| Crystal | Space group | System | lab value | Theory | Remark | V/N [A^3/atom] |
|---|---|---|---|---|---|---|
| InGa6As5Bi2 | Imm2, No. 44 | +2.25% isotropic strain within the (001) plane | - | GGA-PBEsol | - | 26.4 |
| W3Se2Te4 | P-6m2 | - | - | r2SCAN+rVV10 | - | 24.7 |
| C4F6 | R-3m, No. 166 | +1% isotropic strain within the (0001) plane | - | PBEsol+D3(BJ) | - | 12.2 |
| Cr8Ni | I4/mmm, No. 139 | - | - | MACE-MPA-0 (machine-learned potential) | - | 11.7 |
| Zr3NbTi2Ge4 | Amm2, No. 38 | +1.6% isotropic strain within the (100) plane | - | r²SCAN | - | 18.2 |
| WIr2Co | P4/mmm | - | - | MACE-MPA-0 (machine-learned potential) | - | 13.8 |
| CuAu-ordered CuGaS2 | P-4m2, No. 115 | - | CuGaS2 (I-42d): volume = 18.75 Å³/atom (diffraction) | WC | - | 18.6 |
| Ga4AlP5 | R3m | +1.6% biaxial strain in the (0001) plane | - | GGA-PBEsol | - | 20.7 |
| KGaTe2 | I-42d, No. 122 | - | - | HSE | - | 36.9 |
| Co2Fe2Ni3 | Cm, No. 8 | - | - | GGA-PBEsol | - | 10.6 |
| NaCa2GaO4 | I-42m, No. 121 | - | - | MACE-MPA-0 (machine-learned potential) | doubtful: it relaxed to a cell whose proportions differ from the given one's by over 8% | 15.9 |
| Nb6V | C2/m | - | - | r²SCAN | - | 17.4 |